Computed values

crystal & space group & case & functional & result & expt. \\
\hline
tetragonal Tl-Au-Bi compound TlAuBi2 & P4/mmm & - & DFT (PBE) & average DOS within approximately ±0.2 eV of the Fermi level 0.529 states/eV per atom & - \\
w-AlN & - & - & DFT (PBE) & Hill shear modulus 121.4 GPa; polycrystalline Young's modulus (Hill) 301.5 GPa; elastic tensor component C11 375.3 GPa; elastic tensor component C12 127.8 GPa; elastic tensor component C13 97.58 GPa & shear modulus 137 GPa (ceramic, 298 K, hot-pressed), Young's modulus 350 GPa (hexagonal, ceramic, approximate), C11 410 GPa (wurtzite, 300 K), C12 148.4 GPa (wurtzite), C13 99 GPa (wurtzite, 298 K) \\
gallium telluride (GaTe) & - & 2D sheet & DFT (PBEsol) & average in-plane Young's modulus Y2D 58.76 N/m & - \\
zircon-type HfSiO4 & - & - & WC & average volume per atom 11 Å3/atom & volume 10.73 Å³/atom (diffraction) \\